{"compound": "BaZnGa2Al", "space_group": "I-4m2", "method": "r²SCAN", "cell length a [Å]": 4.448, "unit cell dimension c [Å]": 11.17, "mass density [g cm⁻³]": 5.547, "average nearest-neighbor distance ⟨d_NN⟩ [Å]": 2.809}
{"compound": "SiGeCl4", "space_group": "Pmn21, orthorhombic", "system": "+1% biaxial strain parallel to (100)", "method": "HSE06+D3", "cell length a [Å]": 4.079, "b-axis length [Å]": 6.862, "unit cell dimension c [Å]": 13.28, "mass density [g cm⁻³]": 2.167, "average nearest-neighbor distance ⟨d_NN⟩ [Å]": 2.090, "shortest Ge–neighbor distance in the first coordination shell [Å]": 2.145}
{"compound": "BiGaO3", "space_group": "Cm, monoclinic", "method": "HSE06", "cell length a [Å]": 5.264, "b-axis length [Å]": 5.232, "unit cell dimension c [Å]": 4.793, "mass density [g cm⁻³]": 8.232, "average nearest-neighbor distance ⟨d_NN⟩ [Å]": 1.948, "β (conventional cell) [°]": 93.33}
{"compound": "Hf2RhCu3", "space_group": "P4mm, tetragonal", "system": "under 8 GPa pressure", "method": "r²SCAN", "cell length a [Å]": 3.264, "unit cell dimension c [Å]": 8.177, "mass density [g cm⁻³]": 12.40, "average nearest-neighbor distance ⟨d_NN⟩ [Å]": 2.642, "shortest Cu–neighbor distance in the first coordination shell [Å]": 2.604, "distance from Cu to its farthest first-shell neighbor [Å]": 2.843}
{"compound": "CsNaLiTaS4", "space_group": "I-4, tetragonal", "system": "under 3 GPa pressure", "method": "r²SCAN", "cell length a [Å]": 6.879, "unit cell dimension c [Å]": 8.545, "mass density [g cm⁻³]": 3.877, "average nearest-neighbor distance ⟨d_NN⟩ [Å]": 2.489, "shortest S–neighbor distance in the first coordination shell [Å]": 2.267, "distance from S to its farthest first-shell neighbor [Å]": 2.478}
{"compound": "In3GaP3As", "space_group": "R3m, rhombohedral", "method": "r²SCAN", "cell length a [Å]": 4.131, "unit cell dimension c [Å]": 40.65, "mass density [g cm⁻³]": 4.827, "average nearest-neighbor distance ⟨d_NN⟩ [Å]": 2.497}
{"compound": "CdI2-type hafnium(IV) sulfide", "system": "under 2 GPa pressure", "experimental value": "HfS2 (P-3m1) at ambient pressure: a = 3.629 Å (single crystal, 290 K, single-crystal X-ray diffraction), density 6.03 g/cm³", "method": "r²SCAN+D3(BJ)", "cell length a [Å]": 3.591, "unit cell dimension c [Å]": 5.664, "mass density [g cm⁻³]": 6.368, "average nearest-neighbor distance ⟨d_NN⟩ [Å]": 2.523, "shortest S–neighbor distance in the first coordination shell [Å]": 2.523, "distance from S to its farthest first-shell neighbor [Å]": 2.523}
{"compound": "barium fluosilicate", "space_group": "R-3m, rhombohedral", "experimental value": "a = 7.198, c = 7.02 Å (180 K), density 4.29 g/cm³ (294 K)", "method": "HSE06", "cell length a [Å]": 7.239, "unit cell dimension c [Å]": 7.021, "mass density [g cm⁻³]": 4.368, "average nearest-neighbor distance ⟨d_NN⟩ [Å]": 1.836}
{"compound": "Ag2HgSnSe2Te2", "space_group": "Fmm2, orthorhombic", "method": "r²SCAN", "cell length a [Å]": 8.757, "b-axis length [Å]": 8.999, "unit cell dimension c [Å]": 12.60, "mass density [g cm⁻³]": 6.340, "average nearest-neighbor distance ⟨d_NN⟩ [Å]": 2.672}
{"compound": "MnPtNi4", "space_group": "Cmmm", "system": "+1.5% uniaxial strain along [100]", "method": "r²SCAN", "cell length a [Å]": 3.694, "b-axis length [Å]": 10.66, "unit cell dimension c [Å]": 3.642, "mass density [g cm⁻³]": 11.22, "average nearest-neighbor distance ⟨d_NN⟩ [Å]": 2.493, "shortest Pt–neighbor distance in the first coordination shell [Å]": 2.592}
{"compound": "CaGe3S4", "space_group": "Pm, monoclinic", "system": "+1.2% biaxial strain parallel to (010)", "method": "rVV10", "cell length a [Å]": 4.130, "b-axis length [Å]": 3.864, "unit cell dimension c [Å]": 11.46, "mass density [g cm⁻³]": 3.509, "average nearest-neighbor distance ⟨d_NN⟩ [Å]": 2.576, "shortest Ge–neighbor distance in the first coordination shell [Å]": 2.525}
{"compound": "Si3Ge2Sn", "space_group": "I-4m2", "system": "-2.4% uniaxial strain along [001]", "method": "r²SCAN", "cell length a [Å]": 4.047, "unit cell dimension c [Å]": 16.73, "mass density [g cm⁻³]": 4.220, "average nearest-neighbor distance ⟨d_NN⟩ [Å]": 2.429, "shortest Sn–neighbor distance in the first coordination shell [Å]": 2.577, "distance from Sn to its farthest first-shell neighbor [Å]": 2.577}